* ordered W0.5Mo0.5S2 (P-6m2), ε_biax = +1.5% in the (0001) plane: PBE+D3(BJ) lattice strain perpendicular to the (0001) planes -0.488 %
* Ti7Cu3Al4 (P4mm), -2% biaxial strain in the (001) plane: DFT (PBE) mean density of states in a window of roughly ±0.4 eV centred on EF 0.961 states/eV per atom, energy difference ΔE with respect to the unstrained lattice 5.572 meV per atom, average of the two in-plane principal stresses (tension taken as positive) -2.993 GPa
* WZ AlAs: GFN1-xTB (tight binding) (remark: without LO-TO splitting) highest Γ-point phonon frequency 343 cm-1 [measured: AlAs (zinc blende, F-43m): highest zone-centre phonon 363 cm⁻¹ (Raman)]
* AgRbSe (F-43m): GW (G0W0 from PBE) calculated minimum direct energy gap 0.878 eV
* Co (Fm-3m): DFT-LDA (remark: doubtful) volume per atom 9.6 Å³/atom [measured: volume 11.17 Å³/atom (diffraction)]
* HfZrGe2O8 (I-4): MACE-MPA-0 (machine-learned potential) (remark: without LO-TO splitting) highest Γ-point phonon frequency 729 cm-1
* HfSiC2 (P3m1): DFT (PBE) calculated minimum direct energy gap 0.961 eV
* ordered HfS0.4Se1.6 (P-3m1), ε_biax = +1.5% in the (0001) plane: PBE+D3(BJ) calculated VBM–CBM gap 0.45 eV [measured: unstrained HfS0.4Se1.6 (alloy, CdI2-type layered hexagonal, P-3m1): band gap 1.35 eV (300 K, optical absorption)]
* Cd3HgSTe3 (Pm), -0.5% biaxial strain in the (100) plane: DFT (PBE) calculated VBM–CBM gap 0.00 eV
* ZnHg2Te3 (C2), ε_biax = +1% in the (001) plane: DFT (PBE) (remark: doubtful) unit-cell edge length b 4.965 Å
* PtSe2, two-dimensional (2D) nanosheet, biaxial strain ε∥ = +2%: GFN1-xTB (tight binding) (remark: without LO-TO splitting) highest Γ-point phonon frequency 213 cm-1
* CdIn2Se4 (I-42m), +2.4% biaxial strain in the (001) plane, other dimensions held: MACE-MPA-0 (machine-learned potential) energy difference ΔE with respect to the unstrained lattice 6.559 meV per atom, average of the two in-plane principal stresses (tension taken as positive) 1.365 GPa
* PbZrBa2O6 (P4/mmm): HSE06 hybrid DFT calculated VBM–CBM gap 1.64 eV
* α-Fe: r2SCAN meta-GGA mean density of states in a window of roughly ±0.2 eV centred on EF 0.750 states/eV per atom, mean magnitude of the group velocity on the Fermi surface 4.411 10⁵ m/s, spin polarisation near the Fermi level -67.64 %, largest on-site spin moment 2.695 μB [measured: ordered moment 2.2 μB (bcc, for Fe, 0 K, neutron diffraction)]
* ordered Ba0.5Sr0.5TiO3 (Fm-3m), ε_biax = +0.75% in the (001) plane: r2SCAN meta-GGA energy difference ΔE with respect to the unstrained lattice 1.390 meV per atom, average of the two in-plane principal stresses (tension taken as positive) 2.661 GPa
* PtAuAg2Zn4 (Pmmm): PET-OMat-S (machine-learned potential) (remark: doubtful: it relaxed to a cell whose proportions differ from the given one's by over 8%) bulk modulus K 106 GPa